Calculated properties

With optPBE-vdW, we obtain for ordered In0.75Al0.25 (Cmmm) a cell volume per atom of 25.8 Å3/atom.
With r2SCAN, we obtain for SmSb2O4Br (P4/mmm) a cell volume per atom of 16.7 Å3/atom.
With r2SCAN, we obtain for Zn2Al3InO8 (R-3m) a length of lattice vector a of 5.784 Å, a c of 14.82 Å, a volumetric mass density of 5.274 g/cm^3 and an average nearest-neighbor distance ⟨d_NN⟩ of 1.943 Å.
With HSE06, we obtain for CsCl-type FeSi (-1% biaxial strain in the (111) plane) an electronic DOS in a window of about ±0.2 eV centered on the Fermi energy of 0.050 states/eV per atom, an energy difference ΔE with respect to the unstrained lattice of 2.671 meV atom⁻¹ and an avg. in-plane stress (+ = tension) of -4.494 GPa.
With PBEsol, we obtain for Lu2NS (P6_3/mmc) an electronic DOS in a window of about ±0.2 eV centered on the Fermi energy of 0.318 states/eV per atom, an arithmetic mean of the Voigt and Reuss shear moduli of 102.1 GPa, a Young's modulus (Voigt–Reuss–Hill average) of 246.8 GPa, an elastic stiffness c11 of 259.2 GPa, an elastic stiffness c12 of 73.29 GPa and an elastic stiffness c13 of 81.55 GPa.
Calculations on MgHg2SSe2 (Cmc2_1) with PBEsol yield a B_0 of 52 GPa.
In the lab, unstrained CuPtF6 (P-1) shows a volume of 12.28 Å³/atom (diffraction). Calculations on CuPtF6 (R-3) (+1% uniaxial strain along [0001]) with SevenNet-0 (machine-learned potential) yield a cell volume per atom of 13.0 Å3/atom.
Calculations on V2In (I4/mmm) with PBEsol (remark: without LO-TO splitting) yield a highest Γ-point phonon frequency of 297 cm⁻¹.